Simulation summary

When B2NP (Pmn21) (+5.4% shear strain between [100] and [010]) is calculated with HSE06, the theoretical Eg (direct) is 1.545 eV.

When F6PdTl2 (Fm-3m) is calculated with LDA, the theoretical Eg (direct) is 1.254 eV.

When CdPb6Se7 (I4/mmm) (-0.5% biaxial strain parallel to (110)) is calculated with GW (G0W0@r2SCAN), the theoretical Eg (direct) is 0.908 eV.

We ran HSE06 on HgZn2S3 (Imm2) and found that its theoretical Eg (direct) is 2.055 eV.

We ran rSCAN on As2Be2KLi (P-3m1) (same cell size and shape as KLiBe2P2) and found that its theoretical Eg (direct) is 1.791 eV.

When AgNaS (P63/mmc) is calculated with HSE06, the theoretical Eg (direct) is 0.971 eV.

We ran HSE06+D3(BJ) on MoSSe (P3m1) and found that its theoretical Eg (direct) is 1.518 eV.

We ran rVV10 on Ruddlesden-Popper Ba2O4Zr and found that its theoretical Eg (direct) is 3.273 eV.

We ran HSE06 on 3R-WS2 (R3m) and found that its theoretical Eg (direct) is 2.329 eV. When it is measured, the smallest direct gap is 2.06 eV (3R, 77 K, A exciton transition energy, exciton binding not added).

We ran HSE06 on ordered In0.5Ga0.5N (Cm) and found that its theoretical Eg (direct) is 1.595 eV. Measurements on In0.5Ga0.5N (alloy, wurtzite, P63mc) find a band gap of 1.75 eV (film, 295 K, optical absorption).

We ran PBEsol on Mg3P2 (P-3m1) and found that its theoretical Eg (direct) is 1.766 eV. As measured, Mg3P2 (Ia-3) has a band gap of 1.6 eV (approximate value).

We ran LC-ωPBE on Ga3Al4P7 (I-4m2) and found that its theoretical Eg (direct) is 6.667 eV.